Q: What does PBEsol give for SrPbO2 (P4/mmm) (remark: doubtful)?
A: The lowest optical phonon at the zone centre (negative if imaginary) is -140.8 cm⁻¹.

Task: estimate the LDA result for LaScO3 (P3m1).
Answer: mean electron effective mass 0.94 m_e

Q: What does PBEsol give for O5SnW (I4mm, No. 107) (on the lattice of TiWO5)?
A: The theoretical band gap is 2.47 eV.

Q: What does rSCAN give for TiCu (P-6m2)?
A: The density of states within about 0.2 eV of the Fermi level is 1.118 states/eV per atom and the mean Fermi velocity is 2.883 10⁵ m/s.

Q: What does HSE06@PBE give for C5Hf2Si3 (P3m1, No. 156) (+1% biaxial strain in the (11-20) plane)?
A: The theoretical smallest direct gap is 2.059 eV.

Q: What does PBE give for Ga2InO6Sc (R3, No. 146) (+1.5% biaxial strain in the (0001) plane)?
A: The volume is 11.5 Å³/atom.

Task: estimate the PBE result for ordered K1.5Na0.5SeO3 (P-3, No. 147).
Answer: hole mass (harmonic mean over directions) 2.237 m_e

Task: estimate the PBEsol result for ordered AlP0.5As0.5 (Pmn2_1, No. 31) (+1.6% biaxial strain in the (001) plane) (remark: without LO-TO splitting).
Answer: highest zone-center phonon frequency 408 cm-1

As measured, VN (Fm-3m) has a C12 of 135 GPa (film, line-focus acoustic microscopy). As measured, VN (cubic, Fm-3m) has a C11 of 537 GPa (epitaxial single-crystal film on MgO(001), 2.6 um thick, SAW velocity directional variation). As measured, unstrained VN (Fm-3m) has a shear modulus of 159 GPa (isotropic average). As measured, unstrained VN (NaCl type, Fm-3m) has a Young's modulus of 357 GPa.
Q: What does PBE give for rock-salt vanadium(III) nitride (Fm-3m, No. 225) (on the lattice of VC)?
A: The density of states within about 0.2 eV of the Fermi level is 0.900 states/eV per atom, the mean Fermi velocity is 4.143 10⁵ m/s, the shear modulus (Hill average) is 147.6 GPa, the Young's modulus (Hill average) is 377.2 GPa, the elastic constant C11 is 542.7 GPa and the elastic constant C12 is 152.9 GPa.

Q: What does PBEsol give for GaVC2 (R3m) (remark: doubtful)?
A: The volume is 12.1 Å³/atom.

Q: What does PBE give for calcite-type gallium orthoborate?
A: The mean electronic relative permittivity is 3.721, the long-wavelength refractive index (mean over directions) is 1.929 and the birefringence (extraordinary less ordinary index) is -0.110.

Q: What does r2SCAN give for ordered HgS0.25Se0.25Te0.5 (P3m1, No. 156)?
A: The volume is 31.7 Å³/atom.

Q: What does HSE06 give for Cu4OS (P-43m, No. 215) (+2% uniaxial strain along [111], other dimensions held)?
A: The theoretical band gap is 2.46 eV.

Q: What does PBE give for OPb6Te5 (C2/m, No. 12) (+2.4% biaxial strain in the (001) plane)?
A: The longest distance from O to its first shell of neighbours is 2.231 Å and the strain normal to the (001) plane is -1.253 %.

Q: What does PET-MAD-S 1.6 (machine-learned potential) give for CdIn2Se4 (Ama2)?
A: The energy relative to the I-4 order is 16.84 meV/atom.

In the lab, CeNiSn (Pnma) at ambient pressure shows a volume of 21.77 Å³/atom (diffraction).
Q: What does r2SCAN give for CeNiSn (P6_3/mmc, No. 194) (at 0.5 GPa)?
A: The volume is 21.9 Å³/atom.

Task: estimate the MACE-MPA-0 (machine-learned potential) result for Au3In5Sn3Sb (Amm2).
Answer: bulk modulus 47 GPa

Task: estimate the PBE result for RuSi2 (Fm-3m, No. 225) (on the lattice of CoSi2).
Answer: density of states at the Fermi level 0.684 states/eV per atom, mean Fermi velocity 5.960 10⁵ m/s, elastic constant C11 303.0 GPa, elastic constant C12 335.7 GPa and elastic constant C44 -47.01 GPa

Task: estimate the PBE result for zinc-blende aluminium arsenide (+4.5% shear strain between [001] and [110]).
Answer: hole mass (harmonic mean over directions) 0.229 m_e, energy relative to the unstrained cell 7.619 meV/atom and shear stress 2.302 GPa

When unstrained ZnO (wurtzite, P63mc) is measured, the static permittivity is 9.
Q: What does PBEsol give for rock-salt zinc monoxide (+1.6% biaxial strain in the (001) plane)?
A: The static dielectric constant is 33.3.

Q: What does PBEsol give for La2LiRh2 (P4/mbm, No. 127)?
A: The volume is 22.1 Å³/atom.

Task: estimate the PBEsol result for NaTiNBr (R3m) (-1% biaxial strain in the (11-20) plane).
Answer: net magnetic moment 0.22 μB/atom

Q: What does MACE-MPA-0 (machine-learned potential) give for AlBIn2Sb4 (P-4m2, No. 115)?
A: The bulk modulus is 50 GPa.

Task: estimate the MACE-MPA-0 (machine-learned potential) result for TaSbSe5 (Cmcm).
Answer: formation energy 0.00 eV/atom